C6H7NO2 (P-1): calculated and measured properties

Volume
- calculated, r²SCAN+rVV10: 8.54 Å³/atom
- lab: 9.00 Å³/atom (153 K, diffraction)